DFT results

yttrium orthoaluminate in R-3c by DFT (PBEsol) -> average volume per atom 10.1 A^3/atom; vs lab value: YAlO3 (P63/mmc): volume = 12.34 Å³/atom (diffraction)